First-principles data

crystal	symmetry	functional	remark	mean atomic volume [Å³ per atom]	measured
AuCu₅	P2/m	EAM (force field)	-	12	-
ordered Al₀.₅Ga₀.₅P₀.₂₅As₀.₅Sb₀.₂₅	P2	PET-OMat-S (machine-learned potential)	-	24	-
CrPtTe₄	P3̄m1	PBEsol	-	24	-
BeGeAsP	Pm	SevenNet-0 (machine-learned potential)	-	19	-
ordered GaP₀.₅As₀.₂₅Sb₀.₂₅	R3m	MACE-MPA-0 (machine-learned potential)	-	24	-
LiBiTi₂O₆	R3	SevenNet-l3i5 (machine-learned potential)	-	12	-
YB₂	Cmmm	MACE-MPA-0 (machine-learned potential)	-	12	YB2 (P6/mmm): volume 12.12 Å³/atom (diffraction)
NiSi2	Fm-3m	PET-OMat-S (machine-learned potential)	-	13	volume 13.17 Å³/atom (diffraction)
ordered Zr₀.₅Ti₀.₅N	Pmmn	PET-OMAD-S (machine-learned potential)	-	11	-
AgInI4	P2/m	PBE+D3	-	36	-
Sc2AsPO8	I-4m2	LDA	-	11	-
ordered Sr₀.₅Ca₀.₅Cd₂Sb₂	C2/m	PBEsol	-	29	-
ordered Hf₀.₅Ti₀.₅NbO₄	C222	SevenNet-0 (machine-learned potential)	-	13	-
Al₂AsN	Cm	MACE-MPA-0 (machine-learned potential)	doubtful: it relaxed to a cell whose proportions differ from the given one's by over 8%	16	-
hexagonal CdTe	-	PBEsol	-	34	CdTe (F-43m): volume 34.01 Å³/atom (diffraction)
CrTiHfN3	Imm2	PBE	-	10	-
WS₂	P6₃/mmc	PET-OMAD-S+D3(BJ) (machine-learned potential)	-	17	volume 17.68 Å³/atom (diffraction)
ordered Ba₀.₅Sr₀.₅TiO₃	Fm3̄m	RPBE	-	13	-
Ni2Cu	I4/mmm	EAM (force field)	-	11	-
Hf₂ZrS₄Te₂	C2/m	PBE+D3(BJ)	-	25	-
NiAl₅	P2/m	r2SCAN	-	14	-
ordered TaMo₄Ge₁.₅Si₁.₅	C2	r2SCAN	-	15	-
ordered CuIn₀.₅Ga₀.₅O₂	P3̄m1	PBE	-	13	-
PdAg3	P-6m2	EAM (force field)	-	16	-